DFT results

LDA gives K2Na2HgAs2 (space group R-3m) (remark: without LO-TO splitting) an ω_max(Γ) of 261 1/cm. rev-vdW-DF2 gives Ba2LaRuO6 (space group P-1) (+1% biaxial strain in the (100) plane, other dimensions held) (remark: not the ground state) a magnetization M of 0.30 μB/atom. rVV10 predicts that ZrTiSe4 (space group P2/m) (-1% uniaxial strain along [010]) has a distance from Se to its farthest first-shell neighbor of 2.705 angstrom and a strain averaged over the two transverse directions of 0.241 %. LDA gives TiAs2O6F2 (space group P-3) a calculated E_gap of 2.97 eV. MACE-MPA-0 (machine-learned potential) gives CaTiNi2 (space group P4/mmm, No. 123) a lowest zone-center optical phonon frequency (negative if imaginary) of 99.27 1/cm. PET-MAD-S 1.6+D3(BJ) (machine-learned potential) gives SrHfO3 (space group Cmcm, No. 63) ((001) plane strained biaxially by -1%) an energy difference ΔE with respect to the unstrained lattice of 2.457 meV atom⁻¹ and an average in-plane normal stress (+ tensile, − compressive) of -2.910 GPa. HSE06 gives RbAlPH (space group P63mc) (-3% biaxial strain in the (0001) plane) a calculated E_gap of 2.76 eV. PBEsol predicts that Ba2AuP (space group R-3m, No. 166) has a bulk modulus B0 of 30 GPa. PET-OMAD-S (machine-learned potential) predicts that Nb2MoPt (space group Fm-3m, No. 225) has a ΔHf of -0.24 eV atom⁻¹. r2SCAN+SOC gives HfZrTa2Si2 (space group Cm) an atomic volume of 17.3 Å3/atom. PBEsol gives Si (space group Ia-3, No. 206) (at 2 GPa) an atomic volume of 17.5 Å3/atom. When Si (Ia-3) at ambient pressure is measured, the volume is 18.26 Å³/atom (diffraction). EV93 predicts that In4GaPAs4 (space group R3m) (+3% biaxial strain in the (0001) plane) has a calculated E_gap of 0.18 eV. r2SCAN+D3(BJ) gives HfV3S3Se5 (space group P3m1, No. 156) a magnetization M of 0.26 μB/atom. r2SCAN+rVV10 predicts that ordered Cs0.5K0.5Br (space group R-3m, No. 166) has an atomic volume of 40.6 Å3/atom. PBEsol predicts that PtGe2 (space group Fm-3m, No. 225) has an atomic volume of 18.0 Å3/atom. As measured, PtGe2 (Pnnm) has a volume of 17.39 Å³/atom (diffraction). r2SCAN gives ordered Zn0.5Hg0.5InF5 (space group P-1, No. 2) an atomic volume of 14.5 Å3/atom.